La2GeI2 (R-3m): calculated and measured properties

Volume: measured: 37.51 Å³/atom (diffraction) | calculated: HSE06+D3 35.46 Å³/atom; PBE 41.16 Å³/atom; r2SCAN+D3(BJ) 37.56 Å³/atom; rVV10 37.89 Å³/atom; optB86b-vdW 36.95 Å³/atom; r2SCAN+D3(BJ)-ATM 37.91 Å³/atom; r2SCAN 39.13 Å³/atom; MACE-MPA-0+D3(BJ) (machine-learned potential) 36.1 Å³/atom; rev-vdW-DF2 37.07 Å³/atom; PET-OMat-S+D3(BJ) (machine-learned potential) 36.36 Å³/atom; r2SCAN+D4 38.13 Å³/atom; PBEsol+D3(BJ) 34.23 Å³/atom; r2SCAN+rVV10 37.48 Å³/atom; LDA 35.49 Å³/atom
Lattice constant a: measured: 4.465 Å (3-layer polytype, diffraction) | calculated: rev-vdW-DF2 4.455 Å; r2SCAN+D3(BJ) 4.471 Å; HSE06+D3 4.477 Å
Lattice constant c: measured: 32.591 Å (3-layer polytype, diffraction) | calculated: HSE06+D3 32.93 Å; r2SCAN+D3(BJ) 32.54 Å; rev-vdW-DF2 32.37 Å